Computed values

| crystal | symmetry | system | method | remark | result | measured |
|---|---|---|---|---|---|---|
| Sc2SeTe2 | - | sheet | PBEsol+SOC | doubtful | ionization energy 5.05 eV | - |
| face-centered cubic Pd | - | - | PBE | - | volume 15.4 Å³ per atom | volume 14.71 Å³/atom (diffraction) |
| NbNiSi4 | F222 | at 4 GPa | PBE | - | longest distance from Si to its first shell of neighbours 2.705 Å; change in volume -2.537 % | - |
| NaFeSn2O6 | C2/c | spins alternating (001) planes | HSE06 | - | calculated band gap 3.51 eV | - |
| ordered ZnS0.5Se0.5 | No. 160 | - | PBE | - | bulk modulus 63 GPa | - |
| ordered Sn0.5Ge0.5O2 | No. 13 | -3.6% biaxial strain in the (100) plane | PBEsol | - | static dielectric constant 14.6 | - |
| Al4P2NSb | No. 25 | - | PET-OMAD-S (machine-learned potential) | - | bulk modulus 85 GPa | - |
| ordered In0.5Ga0.25Al0.25N | No. 6 | -1% uniaxial strain along [001] | PBEsol | - | energy relative to the unstrained cell 0.853 meV/atom; uniaxial stress, positive in tension -1.980 GPa | - |
| NbW3Se8 | No. 187 | +1% biaxial strain in the (0001) plane | r²SCAN+rVV10 | - | lowest optical phonon at the zone centre (negative if imaginary) 14.53 cm⁻¹ | - |
| LuNiP | F-43m | - | r2SCAN | - | hole mass (harmonic mean over directions) 0.213 m_e; shear modulus (Hill average) 54.74 GPa; Young's modulus (Hill average) 143.7 GPa; elastic constant C11 217.9 GPa; elastic constant C12 82.76 GPa | - |
| ZrSeTe | - | two-dimensional (2D) nanosheet | PBE | - | formation energy -1.02 eV per atom | - |
| CoCuIn3 | No. 156 | +2% biaxial strain in the (11-20) plane | MACE-MPA-0 (machine-learned potential) | - | energy relative to the unstrained cell 6.322 meV/atom; mean in-plane stress, positive in tension 2.566 GPa | - |
| Ba3Hg3As2P | No. 174 | - | r2SCAN | - | density of states within about 0.2 eV of the Fermi level 0.382 states/eV per atom | - |
| NbMo | No. 65 | - | PBE | - | bulk modulus 215 GPa | - |
| ordered NiSi0.75Ge0.25 | No. 6 | -3.6% biaxial strain in the (010) plane | PBEsol | - | density of states within about 0.2 eV of the Fermi level 0.252 states/eV per atom; mean in-plane stress, positive in tension -5.935 GPa | - |
| B2NAs | No. 187 | - | GFN1-xTB (tight binding) | doubtful: it relaxed to a cell whose proportions differ from the given one's by over 8%; without LO-TO splitting | highest zone-center phonon 1282 cm⁻¹ | - |